Computed values

Q: What does revPBE+D3 give for chalcopyrite-type P₂SiZn?
A: The volume is 18.3 Å³ per atom.

Task: estimate the optB86b-vdW result for NaCl-type CaTe.
Answer: elastic constant C33 93.7 GPa, elastic constant C44 19.1 GPa and elastic constant C66 19.1 GPa

Task: estimate the vdW-DF-cx result for Fe₂LuO₄ (R3̄m, #166).
Answer: volume 11.9 Å³ per atom
In experiments on Fe2LuO4 (R-3m), the volume is 12.34 Å³/atom (diffraction).

Task: estimate the optB86b-vdW result for skutterudite As₃Ir.
Answer: lattice constant a 8.540 Å
Experiment gives it a = 8.467 Å (skutterudite, 298 K).

Q: What does hybrid DFT (HSE06) give for TaCl4 (C2/m)?
A: The volume is 31.2 Å³ per atom.
When it is measured, the volume is 24.57 Å³/atom (diffraction).

Task: estimate the HSE06+D3 result for zinc-blende CuCl (F-43m).
Answer: lattice constant a 5.351 Å
Experimentally, it has a = 5.406 Å (γ, cubic, 298 K).

Task: estimate the rVV10 result for clinopyroxene CrGe₂LiO₆ (P2₁/c, #14).
Answer: spin moment of Cr 2.29 μB
When CrGe2LiO6 (P21/c) is measured, the ordered moment is 2.33 μB (for Cr).

Q: What does PBEsol with its own U and V give for O₇V₄ (P1̄, #2) (on the r2SCAN+U structure)?
A: The spin moment of V is 1.49 μB.

Task: estimate the HISS result for Te-I (on the r2SCAN+rVV10 structure).
Answer: calculated least direct gap 0.86 eV
In the lab, it shows a band gap of 0.33 eV.

Q: What does r2SCAN+rVV10 give for SnNb2O6 (C2/c)?
A: The cohesive energy is 6.43 eV per atom.

Task: estimate the revTPSS result for willemite-type GeO₄Zn₂.
Answer: lattice constant a 14.387 Å and lattice constant c 9.596 Å
Measurements on it find a = 14.22, c = 9.48 Å.

Q: What does HSE06+D3 give for MgTa2O6 (P42/mnm)?
A: The formation energy is -2.97 eV per atom.

Q: What does r2SCAN+D3 give for cerussite (CO₃Pb) (Pnma, #62)?
A: The formation energy is -1.51 eV per atom.
As measured, CO3Pb (Pnma) has a formation enthalpy of -699.1 kJ/mol (orthorhombic, 298 K).

Task: estimate the DFT (r2SCAN) result for vacancy-ordered double perovskite Cs₂I₆Te.
Answer: lattice constant a 11.904 Å
Experimentally, it has a = 11.72 Å (cubic).

Task: estimate the optB86b-vdW result for L21 GaMnNi₂.
Answer: net magnetic moment 1.01 μB per atom
Experimentally, it has a saturation moment per atom of 1 μB (bulk samples).

Task: estimate the optB88-vdW result for Pt (Fm-3m).
Answer: spin moment of Pt 0.00 μB